{"compound": "RbAlS2", "space_group": "C2/c", "method": "r²SCAN+D3(BJ)", "median energy of the optical transitions [eV]": 7.816}
{"compound": "ZrPt2In", "space_group": "P4/mmm", "method": "PET-OMAD-S (machine-learned potential)", "volume [Å³/atom]": 17.8}
{"compound": "Li2Ta2SeO3", "space_group": "P3m1", "method": "DFT-HSE06", "calculated smallest direct gap [eV]": 2.153}
{"compound": "antiperovskite Ba3SnO", "space_group": "Pm-3m", "measured": "a = 5.448 Å (diffraction)", "method": "DFT-r2SCAN", "density [g/cm³]": 5.562, "mean distance to the nearest neighbour [Å]": 2.959, "lattice constant a [Å]": 5.465, "mean distance from the Sn site to its 12 nearest neighbours [Å]": 3.864}
{"compound": "Fe5Co2", "space_group": "C2/m", "method": "TM", "density of states within about 0.2 eV of the Fermi level [states/eV per atom]": 0.514, "spin polarisation near the Fermi level [%]": -15.14, "largest spin moment on one atom [μB]": 2.573}
{"compound": "SrMg4O5", "space_group": "C2/m", "method": "DFT-PBEsol", "volume [Å³/atom]": 11.2}
{"compound": "Sn6AlGaN2", "space_group": "Amm2", "method": "DFT-PBEsol", "calculated band gap [eV]": 0.00}
{"compound": "MoCrIr6", "space_group": "P4/mmm", "method": "MS0", "density of states within about 0.2 eV of the Fermi level [states/eV per atom]": 0.550, "spin polarisation near the Fermi level [%]": 35.18, "largest spin moment on one atom [μB]": 2.341}
{"compound": "CoPtPdSi3", "space_group": "P4mm", "system": "at 20 GPa", "method": "AM05", "calculated band gap [eV]": 0.00}
{"compound": "Ni3Cu4", "space_group": "R3m", "method": "PET-OMat-S (machine-learned potential)", "shear modulus (Hill average) [GPa]": 69.74, "Young's modulus (Hill average) [GPa]": 183.9, "elastic constant C11 [GPa]": 292.8, "elastic constant C12 [GPa]": 119.5, "elastic constant C13 [GPa]": 99.24, "elastic constant C33 [GPa]": 301.8}
{"compound": "GaSeS", "space_group": "P-1", "method": "r²SCAN+D3(BJ)", "shear modulus (Hill average) [GPa]": 14.18, "Young's modulus (Hill average) [GPa]": 37.22, "Poisson's ratio (Hill average)": 0.312}
{"compound": "NbO2", "space_group": "I41/amd", "measured": "NbO2 (tetragonal, I41/a): bulk modulus 235.8 GPa (298 K, adiabatic, Hill average from single-crystal constants, ultrasonic pulse)", "method": "PET-OMat-S (machine-learned potential)", "bulk modulus [GPa]": 175}
{"compound": "BeAg2F4", "space_group": "I-42m", "method": "OFR2", "onset of strong absorption (10 per μm) [eV]": 4.451, "reflectance at 589 nm [%]": 7.704, "refractive index at 589 nm": 1.768, "extinction coefficient at 589 nm": 0.009, "refractive index at 193 nm": 1.691, "extinction coefficient at 193 nm": 0.633}
{"compound": "MgSc2N", "space_group": "P6_3/mmc", "system": "+3% biaxial strain in the (0001) plane, other dimensions held", "method": "DFT-r2SCAN", "density of states within about 0.2 eV of the Fermi level [states/eV per atom]": 0.960, "energy relative to the unstrained cell [meV/atom]": 21.64, "mean in-plane stress, positive in tension [GPa]": 6.240}
{"compound": "SiSn", "space_group": "P-3m1", "method": "AM05", "lowest optical phonon at the zone centre (negative if imaginary) [cm⁻¹]": 42.95}
{"compound": "Ba2WInO6", "space_group": "Fm-3m", "method": "PET-MAD-S 1.6 (machine-learned potential)", "shear modulus (Hill average) [GPa]": 82.85, "Young's modulus (Hill average) [GPa]": 208.9, "elastic constant C11 [GPa]": 266.7, "elastic constant C12 [GPa]": 85.06, "elastic constant C44 [GPa]": 77.93, "Poisson's ratio (Hill average)": 0.261}
{"compound": "YPt2B2C", "space_group": "I4/mmm", "system": "+1% uniaxial strain along [001]", "measured": "unstrained YPt2B2C (LuNi2B2C type, I4/mmm): band gap 0 eV (a metal, no gap)", "method": "DFT-HSE06", "calculated band gap [eV]": 0.00}
{"compound": "BaCaMn4As4", "space_group": "Pm", "method": "DFT-PBEsol", "remark": "not the ground state", "calculated band gap [eV]": 0.00}
{"compound": "Ag2ZnGeSSe3", "space_group": "Cm", "method": "PET-OMAD-S+D3(BJ) (machine-learned potential)", "volume [Å³/atom]": 22.5}
{"compound": "Pt5Cu7", "space_group": "Cm", "method": "DFT-PBEsol", "density of states within about 0.4 eV of the Fermi level [states/eV per atom]": 0.633}
{"compound": "GeSiC", "space_group": "Ima2", "method": "DFT-HSE06", "density of states within about 0.2 eV of the Fermi level [states/eV per atom]": 0.293}
{"compound": "RbNaPb2Sb2", "space_group": "P3m1", "method": "DFT-r2SCAN", "mean electron effective mass [m_e]": 0.24}
{"compound": "AuCuFe2O4", "space_group": "P-6m2", "system": "on the lattice of AgCuFe2O4", "method": "DFT-r2SCAN", "remark": "doubtful: a control may not isolate what it is meant to, or may not be quite as described", "density of states within about 0.2 eV of the Fermi level [states/eV per atom]": 0.281, "spin polarisation near the Fermi level [%]": -47.75, "largest spin moment on one atom [μB]": 4.054}
{"compound": "SnZnS2", "space_group": "P3m1", "method": "PBEsol+D3(BJ)", "formation energy [eV/atom]": -0.58}
{"compound": "Cu2ZrS3", "space_group": "P2_1/m", "method": "vdW-DF3-opt2", "calculated band gap [eV]": 0.44}
{"compound": "Ba2PtCuSb2", "space_group": "P-6m2", "system": "+3% biaxial strain in the (0001) plane", "method": "DFT-HSE06", "density of states within about 0.2 eV of the Fermi level [states/eV per atom]": 0.387}
{"compound": "Pb3CdS2Se2", "space_group": "R3m", "system": "-2.25% biaxial strain in the (11-20) plane", "method": "vdW-DF-cx", "volume [Å³/atom]": 25.6}
{"compound": "AgCu", "space_group": "R-3m", "system": "-1.5% uniaxial strain along [0001]", "method": "DFT-r2SCAN", "mean transverse strain [%]": 0.465}
{"compound": "AlAsSSe3", "space_group": "P1", "system": "+1.6% uniaxial strain along [010]", "method": "DFT-HSE06", "calculated smallest direct gap [eV]": 2.138, "energy relative to the unstrained cell [meV/atom]": 0.422, "uniaxial stress, positive in tension [GPa]": 0.306}
{"compound": "Lu2C2N4O", "space_group": "C2/c", "system": "-1.5% biaxial strain in the (001) plane", "method": "DFT-PBEsol", "energy relative to the unstrained cell [meV/atom]": 4.341, "mean in-plane stress, positive in tension [GPa]": -3.761}
{"compound": "FeSe", "space_group": "P6_3/mmc", "measured": "volume 17.02 Å³/atom (diffraction)", "method": "SevenNet-0 (machine-learned potential)", "remark": "not the ground state", "volume [Å³/atom]": 14.9}
{"compound": "MnPb4S2Te3", "space_group": "I4mm", "method": "PET-OMat-S (machine-learned potential)", "lowest optical phonon at the zone centre (negative if imaginary) [cm⁻¹]": -57.75}